## Tl2Ni2VS4 [C222]
DFT-PBEsol results
E_f: -0.62 eV per atom

## RbFeSeS [#71]
r2SCAN+rVV10 results
largest site-resolved magnetic moment: 3.23 μB
μ_0M_s: 0.00 T

## zinc aluminum selenide [#82], temperature: 300, bands: hse06, carriers: holes, doping: 19
derived from HSE06 and from r2SCAN's bands fitted to HSE06's (with spin-orbit coupling) results
theoretical Eg^SOC: 3.17 eV
measured: band gap 3.52 eV (13 K, optical energy gap)

## praseodymium(III) oxide [#115]
DFT-r2SCAN results
ρ: 5.96 g/cm3
E_hull (compound itself excluded from the hull): 199 meV/atom
measured: Pr2O3 (trigonal, P-3m1): density 6.88 g/cm³

## Ti₇InH₄ [#123]
isotropic Eliashberg theory in r2SCAN results
Tc obtained from the isotropic Eliashberg equations with the r²SCAN functional: 0.5 K

## chalcopyrite ZnSiAs2 [I-42d]
r2SCAN+rVV10 results
larger of the average electron and hole effective masses: 0.35 m_e

## LuOAt [#12]
r2SCAN+D4 results
remark: without LO-TO splitting
ω_max(Γ): 535 cm^-1

## SrSnF4 [P4/nmm]
the Bethe-Salpeter equation (on r2SCAN's bands) results
lowest singlet exciton binding energy from the Bethe–Salpeter equation: 0.976 eV
splitting between the lowest singlet and the lowest bright exciton: 0.000 meV
total oscillator strength per unit volume of the lowest-energy bright exciton: 7.54 per nm³
oscillator strength of the first bright exciton along its strongest polarization direction: 11.3 per nm³
energy of the lowest singlet exciton relative to the lowest triplet: 611.9 meV

## Tl2SeS2 [Imm2]
DFT-r2SCAN results
E_f: -0.24 eV per atom

## LuRhAl₅ [#123]
DFT-PBE results
cell volume per atom: 17.7 Å^3/atom

## Zr₆PdSb₂ [#189]
DFT-PBE results
cell volume per atom: 22.1 Å^3/atom

## RbBi₃O₄Cl₂ [#123]
r2SCAN+rVV10 results
E_f: -1.59 eV per atom

## LaTiTaO₆ [#8]
r2SCAN+rVV10 results
magnetic moment per atom: 0.00 Bohr magnetons per atom

## hydrogen cyanide [#44]
r2SCAN+D3 results
magnetic moment per atom: 0.00 Bohr magnetons per atom

## potassium lutetium tetrafluoride [#63]
DFT-r2SCAN results
remark: without LO-TO splitting
ω_max(Γ): 546 cm^-1

## Mg₆NiSi₂ [#189]
DFT-PBE results
ρ: 2.62 g/cm3
E_hull (compound itself excluded from the hull): 118 meV/atom
energy of cohesion: 2.63 eV per atom
DOS at EF: 0.39 per eV per atom